Calculated properties

Compound	Symmetry	System	Method	Remark	Result	observed
monoclinic La2Pt3AuSi4	C2, #5	Al substituting for Si (site 1 of 2), 1 in 12	DFT-PBEsol	-	density of electronic states g(E) within roughly 0.4 eV on either side of the Fermi level 0.403 states/eV per atom	-
monoclinic HfZrTiMoSi8	P2, #3	-	DFT-PBE	-	density of electronic states g(E) within roughly 0.4 eV on either side of the Fermi level 0.332 states/eV per atom; excess enthalpy over a mechanical mixture of P2 Zr2TiMoSi8 and P2 Hf2TiMoSi8 0.847 meV per atom	-
trigonal Hf2S2SeTe	P3m1, #156	neutral Te self-interstitial, 24-atom cell	r2SCAN+D3(BJ)	-	density of electronic states g(E) within roughly 0.4 eV on either side of the Fermi level 0.143 states/eV per atom	-
cubic SrZn13	Fm-3c, #226	neutral Sr self-interstitial, 28-atom cell	PW91	-	density of electronic states g(E) within roughly 0.4 eV on either side of the Fermi level 0.246 states/eV per atom	-
monoclinic Ti2GeSi3	C2, #5	As substituting for Si (next to 5 Si and 5 Ti), 8.33% As	DFT-PBE	-	density of electronic states g(E) within roughly 0.4 eV on either side of the Fermi level 0.341 states/eV per atom	-
tetragonal HfTaC2	P-4m2, #115	-	MS2	-	density of electronic states g(E) within roughly 0.4 eV on either side of the Fermi level 0.324 states/eV per atom	-
tetragonal In5P3Bi2	I-4m2, #119	-	TPSS	doubtful	density of electronic states g(E) within roughly 0.4 eV on either side of the Fermi level 0.079 states/eV per atom	-
Hf3S2Se2Te2	-	P substituting for Te in a sheet, 1 in 6	DFT-r2SCAN	-	density of electronic states g(E) within roughly 0.4 eV on either side of the Fermi level 0.099 states/eV per atom	-
SnSi3CGe3	R3m	neutral Ge vacancy (site 1 of 3), 32-atom cell	optB88-vdW	-	density of electronic states g(E) within roughly 0.4 eV on either side of the Fermi level 0.190 states/eV per atom	-
hexagonal VSeS	P-6m2, #187	-	r2SCAN+rVV10	-	density of electronic states g(E) within roughly 0.4 eV on either side of the Fermi level 0.220 states/eV per atom; spin polarization ratio near the Fermi energy -21.16 %; maximum spin magnetic moment on a single atom 0.959 μ_B	-
rhombohedral GaTi	R-3m, #166	-	revPBE	-	density of electronic states g(E) within roughly 0.4 eV on either side of the Fermi level 1.150 states/eV per atom	-
hexagonal NbWMo2Se8	P-6m2, #187	neutral W-on-Mo antisite, 36-atom cell	optB88-vdW	-	density of electronic states g(E) within roughly 0.4 eV on either side of the Fermi level 0.241 states/eV per atom	-
1T-TiS2	P-3m1, #164	neutral missing Ti atom, 27-atom cell	DFT (LDA)	doubtful: the cell, or its vacuum, may be too small for this result	density of electronic states g(E) within roughly 0.4 eV on either side of the Fermi level 0.145 states/eV per atom	-
B2 RuAl	Pm-3m, #221	-	DFT-PBEsol	-	density of electronic states g(E) within roughly 0.4 eV on either side of the Fermi level 0.749 states/eV per atom; polycrystalline shear modulus in the Voigt-Reuss-Hill approximation 114.4 GPa; isotropic Young's modulus in the Voigt–Reuss–Hill (VRH) scheme 292.5 GPa; C11 337.6 GPa; C12 161.2 GPa; C44 136.1 GPa	shear modulus = 106 GPa (polycrystal, experimental column of Table 8), Young's modulus = 267 GPa
Hf2CN	P2/m	S substituting for N (site 1 of 2), 1 in 6	SCAN	-	density of electronic states g(E) within roughly 0.4 eV on either side of the Fermi level 0.241 states/eV per atom	-
ZrN	P63/mmc	neutral Zr vacancy, 36-atom cell	SCAN	-	density of electronic states g(E) within roughly 0.4 eV on either side of the Fermi level 0.262 states/eV per atom	-
trigonal Co2Pd	P-3m1, #164	Ga substituting for Co, under -1% of biaxial strain in the (0001) plane ({111} on the underlying cubic axes), 25% Ga	DFT-PBEsol	-	density of electronic states g(E) within roughly 0.4 eV on either side of the Fermi level 0.943 states/eV per atom; spin polarization ratio near the Fermi energy -48.66 %; total spin magnetic moment of the cell 5.162 μ_B; maximum spin magnetic moment on a single atom 1.750 μ_B	-
rhombohedral Sn2Si3	R3m, #160	P substituting for Si (site 4 of 6), 5.56% P	DFT-r2SCAN	doubtful	density of electronic states g(E) within roughly 0.4 eV on either side of the Fermi level 0.203 states/eV per atom	-
triclinic NbWMo2S8	P1, #1	neutral missing S atom (site 3 of 8), 24-atom cell	GFN1-xTB (tight binding)	-	density of electronic states g(E) within roughly 0.4 eV on either side of the Fermi level 0.368 states/eV per atom	-
Sr6Ca5La3	Pm	-	WC	-	density of electronic states g(E) within roughly 0.4 eV on either side of the Fermi level 1.430 states/eV per atom; excess enthalpy over a mechanical mixture of R3m Sr3Ca4 and R3m Sr3La4 50.01 meV per atom	-
orthorhombic ZrTiSi2	Pmn21, #31	Hf substituting for Zr, under -3% of biaxial strain in the (001) plane (on the ordered crystal's own axes), 12.5% Hf	DFT-PBE	-	density of electronic states g(E) within roughly 0.4 eV on either side of the Fermi level 0.359 states/eV per atom	-
hexagonal MgMn6SnGe5	P-6m2, #187	-	r2SCAN+rVV10	-	density of electronic states g(E) within roughly 0.4 eV on either side of the Fermi level 0.449 states/eV per atom; spin polarization ratio near the Fermi energy -6.92 %; maximum spin magnetic moment on a single atom 2.663 μ_B	-
cubic Mo3Fe3N	Fd-3m, #227	neutral missing Fe atom (6-fold site), 28-atom cell	DFT-PBE	not the ground state	density of electronic states g(E) within roughly 0.4 eV on either side of the Fermi level 1.027 states/eV per atom; spin polarization ratio near the Fermi energy 6.51 %; total spin magnetic moment of the cell 19.01 μ_B; maximum spin magnetic moment on a single atom 1.818 μ_B	-
tetragonal HfNbCN	P4/mmm, #123	-	BLYP	-	density of electronic states g(E) within roughly 0.4 eV on either side of the Fermi level 0.392 states/eV per atom	-